{"compound": "C10H10Au2Cl2N2Se2", "space_group": "P-1", "method": "PBEsol+D3(BJ)", "remark": "doubtful: it includes the strain energy of another functional's geometry", "E_form [eV per atom]": 0.0}
{"compound": "LiAgIn₂Se₄", "space_group": "I4̄", "system": "+2% (100) biaxial strain, out-of-plane dimension fixed", "method": "HSE06", "conduction-band effective mass [m0]": 0.17}
{"compound": "Co₂Pb₅", "space_group": "R3̄m", "system": "in the Pt₂Pb₅ lattice", "method": "WC", "calculated Eg [eV]": 0.0}
{"compound": "Cd₃ZnTe₄", "space_group": "R3m", "method": "OFR2", "calculated Eg [eV]": 0.8}
{"compound": "Rh5Ni3", "space_group": "I-4m2", "method": "r2SCAN-L", "remark": "doubtful: it includes the strain energy of another functional's geometry", "E_form [eV per atom]": 0.1}
{"compound": "post-perovskite Fe2O3", "space_group": "Cmcm", "method": "PBEsol", "remark": "doubtful", "atomic volume [Å3/atom]": 9, "experiment": "Fe2O3 (R-3c): volume = 10.06 Å³/atom (diffraction)"}
{"compound": "V₃Al₂C₂N₃", "space_group": "R3m", "system": "-3% (101̄0) biaxial strain, out-of-plane dimension fixed", "method": "PBEsol", "DOS near EF (about ±0.2 eV) [states/eV per atom]": 0.349, "strain energy [meV/atom]": 38.40, "mean in-plane normal stress in the tension-positive convention [GPa]": -25.43}
{"compound": "Zr₃Nb₃Ir₂", "space_group": "Pmm2", "method": "HSE06", "remark": "without LO-TO splitting", "highest optical phonon frequency at Γ [cm-1]": 280}
{"compound": "Sc₂In₂As₃F₃", "space_group": "C2", "method": "LAK", "conduction-band effective mass [m0]": 0.24}
{"compound": "InSbSe4", "space_group": "P2/c", "method": "HSE06+D3(BJ)", "remark": "doubtful", "calculated Eg [eV]": 0.8}
{"compound": "Ru₅InAl₄", "space_group": "P4/mmm", "system": "in the Fe₅InAl₄ lattice", "method": "PBEsol", "calculated Eg [eV]": 0.0}
{"compound": "Ba2Zn2In", "space_group": "C2/c", "method": "r2SCAN", "remark": "doubtful: two programs disagree under PBEsol", "cell parameter a [angstrom]": 10.83, "lattice parameter c [angstrom]": 8.980, "average nearest-neighbor distance at the 4-coordinate In site [angstrom]": 2.985}
{"compound": "Co₄Al₃Ge", "space_group": "Pmmm", "system": "-2% [001] uniaxial strain", "method": "r2SCAN", "net magnetic moment μ [Bohr magnetons per atom]": 0.2}
{"compound": "BaRhO₆I", "space_group": "P312", "method": "DD-r2SCANH", "calculated Eg [eV]": 4.4}
{"compound": "AuAlF₅", "space_group": "P4/n", "method": "HSE06+D3(BJ)", "E_form [eV per atom]": -2.2}
{"compound": "tetragonal yttrium dicarbide", "space_group": "I4/mmm", "system": "+1% [110] uniaxial strain", "method": "HSE06", "calculated Eg [eV]": 0.0, "experiment": "unstrained YC2 (CaC2 type (C11a), body-centred tetragonal, I4/mmm): band gap = 0 eV (a metal, no gap)"}
{"compound": "DyCuNiGe₂", "space_group": "I4̄m2", "method": "PBEsol", "remark": "doubtful", "DOS near EF (about ±0.2 eV) [states/eV per atom]": 1.863}
{"compound": "Pd₈Se₇S", "space_group": "P1", "method": "r2SCAN", "first-shell Pd bond distance (max.) [angstrom]": 2.489}
{"compound": "ZrFePb₂O₆", "space_group": "Fm3̄m", "method": "TM", "calculated Eg [eV]": 0.0}
{"compound": "Sb₂Te₃ (diantimony tritelluride)", "system": "sheet", "method": "WC", "valence band maximum below the vacuum level [eV]": 4.9}
{"compound": "HfPt₂Se₅Te", "space_group": "P3m1", "system": "ε_biax = -1.5% in the (0001) plane", "method": "rVV10", "DOS near EF (about ±0.2 eV) [states/eV per atom]": 0.164, "strain energy [meV/atom]": 4.828, "mean in-plane normal stress in the tension-positive convention [GPa]": -2.084}
{"compound": "CaMg2Co", "space_group": "Cmcm", "system": "on the lattice of CaMg2Ir", "method": "PBEsol", "DOS near EF (about ±0.2 eV) [states/eV per atom]": 0.703}
{"compound": "Pd₂ZrPb₃", "space_group": "Fmm2", "method": "optPBE-vdW", "DOS near EF (about ±0.2 eV) [states/eV per atom]": 0.653}
{"compound": "HgCl₂ (corrosive sublimate)", "space_group": "Pnma", "system": "ε_biax = +1.5% in the (100) plane", "method": "HSE06+D3", "atomic volume [Å3/atom]": 30, "experiment": "unstrained HgCl2 (Pnma): volume = 27.37 Å³/atom (diffraction)"}
{"compound": "Sr₂Co₄CuSb₃", "space_group": "P4̄m2", "method": "r2SCAN", "E_form [eV per atom]": -0.2}
{"compound": "YMnTiSn₂", "space_group": "I4̄m2", "method": "LDA", "calculated Eg [eV]": 0.0}
{"compound": "C₁₁H₇N", "space_group": "P2₁", "system": "+2.25% (001) biaxial strain, out-of-plane dimension fixed", "method": "HSE06+D3(BJ)", "calculated min. direct gap [eV]": 3.523, "directionally averaged hole effective mass (harmonic mean) [m0]": 2.786}
{"compound": "MgZnTe₂", "space_group": "Pmn2₁", "system": "under uniaxial strain of +3% in the [100] direction, other dimensions fixed", "method": "HSE06", "calculated min. direct gap [eV]": 2.420, "strain energy [meV/atom]": 5.606, "σ_uniaxial (tensile > 0) [GPa]": 1.942}
{"compound": "Pb₄MgSeTe₄", "space_group": "I4/mmm", "method": "r2SCAN", "remark": "doubtful", "directionally averaged hole effective mass (harmonic mean) [m0]": 0.169}
{"compound": "Fe5RuPd4", "space_group": "Cmmm", "system": "-2% biaxial strain in the (100) plane", "method": "r2SCAN", "DOS near EF (about ±0.2 eV) [states/eV per atom]": 0.794, "spin polarization around the Fermi energy [%]": -24.89, "maximum atom-resolved spin moment [μ_B]": 3.153}
{"compound": "ZrMo₂Se₈", "space_group": "P3̄m1", "method": "OFR2", "directionally averaged hole effective mass (harmonic mean) [m0]": 0.525}
{"compound": "Li₃Sc₃Pd₂PtSi₃", "space_group": "Imm2", "method": "GAM", "atomic volume [Å3/atom]": 14}